First-principles data

Compound; Symmetry; Case; Method; Remark; Optical dielectric constant; measured
BaTe4O9; C2/c; -; BLYP; -; 4.08; -
olivine LiFePO4; -; geometry optimized with r2SCAN; DFT-HSE06; on the structure from r²SCAN; 2.93; -
olivine-type LiMgPO4; -; -; DFT-PBE; -; 2.69; -
Sr(NO3)2; No. 205; -; DFT-r2SCAN; -; 2.47; electronic permittivity = 2.46
chalcostibite CuSbS2; -; cell and ions relaxed in r2SCAN+rVV10; DFT-r2SCAN; -; 12.3; -
fergusonite LaNbO4; C2/c; -; revPBE; -; 4.54; -
PbO; No. 129; cell and ions relaxed in r2SCAN+rVV10; DFT-r2SCAN; -; 6.03; -
NdAlO3; R-3c; -; r2SCAN0; -; 3.89; -
Ag6Mo10O33; P-1; -; DFT-PBEsol; it relaxed far from the starting structure; 5.61; -
Li3BO3; No. 14; -; BLYP; -; 2.57; -
perovskite KZnF3; Pm-3m; -; r2SCAN+D3; -; 2.28; electronic permittivity = 2.34 (cubic perovskite)
BiSbTeSe2; No. 160; -; r2SCAN+D3; -; 21.0; BiSbTeSe2 (alloy, R-3m): electronic permittivity = 35 (in the basal plane, infrared reflectance and interference fringes)
α-CuN3; -; -; r2SCAN+D3; -; 6.25; -
chalcopyrite ZnSnAs2; -; cell and ions relaxed in r2SCAN+rVV10; r2SCAN+rVV10 with independent particles and G0W0's gap; -; 12.7; electronic permittivity = 13 (in the basal plane)
double perovskite Ca2InNbO6; -; -; B3LYP; -; 4.16; -
orthoferrite YFeO3; -; -; DFT-PBE; -; 11.5; -